DFT results

Sr2HfTiO6 in I4/m | GGA-PBE | unit cell dimension a: 5.660 Å | unit cell dimension c: 8.116 Å
MoGeSi in No. 31 | GGA-PBE | unit cell dimension a: 3.410 Å | lattice constant b: 6.248 Å | unit cell dimension c: 8.523 Å | volumetric mass density: 7.192 g/cc | mean NN distance: 2.557 Å | shortest nearest-neighbor distance: 2.493 Å
SnO2 (tin dioxide) in No. 152 | GGA-PBEsol | unit cell dimension a: 5.255 Å | unit cell dimension c: 6.265 Å | volumetric mass density: 5.011 g/cc | mean NN distance: 1.954 Å | shortest nearest-neighbor distance: 1.954 Å [experiment: SnO2 (tetragonal, P42/mnm): density 6950 kg/m³, or 6.95 g/cm³ (293 K)]
ullmannite-type PdSbS, Pb_Sb center, 1 of 8 replaced | r2SCAN meta-GGA | unit cell dimension a: 6.247 Å | doped-site bond distance d_avg, averaged over the 4 nearest neighbours: 2.718 Å | relative change in volume per atom: 0.251 %
NbWCr2N2 in P4/nmm | GGA-PBE | unit cell dimension a: 2.998 Å | unit cell dimension c: 14.67 Å | volumetric mass density: 10.29 g/cc | mean NN distance: 2.065 Å | shortest nearest-neighbor distance: 1.979 Å
CaCoSi2O6 pyroxene | GGA-PBEsol | unit cell dimension a: 9.871 Å | lattice constant b: 8.839 Å | unit cell dimension c: 5.187 Å [experiment: a = 9.806, b = 8.95, c = 5.243 Å (single crystal, single-crystal X-ray diffraction, on the paper's own axes)]
ordered In2Te2.5S0.5 in No. 8 | r2SCAN meta-GGA | unit cell dimension a: 7.678 Å | lattice constant b: 13.04 Å | unit cell dimension c: 7.653 Å
CdZnW2O8 in No. 3, Nb_W center (6-fold site), 1 of 4 replaced | GGA-PBEsol | unit cell dimension a: 4.825 Å | lattice constant b: 5.845 Å | unit cell dimension c: 5.027 Å | doped-site bond distance d_avg, averaged over the 6 nearest neighbours: 2.004 Å | relative change in volume per atom: 0.222 %
InGa2N3 in No. 186, Al_Ga center (site 2 of 2), 1 of 12 replaced | r2SCAN meta-GGA | unit cell dimension a: 3.297 Å | unit cell dimension c: 16.23 Å | doped-site bond distance d_avg, averaged over the 4 nearest neighbours: 1.930 Å | relative change in volume per atom: -0.464 %
Sr2Ni2SiGe in Pmm2 | GGA-PBEsol | unit cell dimension a: 3.997 Å | lattice constant b: 4.617 Å | unit cell dimension c: 6.929 Å
VMoSTe3 in No. 156, I_Te center (site 2 of 3), 1 of 12 replaced | rVV10 | unit cell dimension a: 3.513 Å | unit cell dimension c: 13.62 Å | doped-site bond distance d_avg, averaged over the 3 nearest neighbours: 2.740 Å | relative change in volume per atom: -0.025 %
NaZnP in No. 129, Cu_Zn center, +3% biaxial strain in the (001) plane, 1/8 doping | GGA-PBE | unit cell dimension a: 4.190 Å | unit cell dimension c: 6.777 Å | doped-site bond distance d_avg, averaged over the 4 nearest neighbours: 2.515 Å | relative change in volume per atom: -0.212 %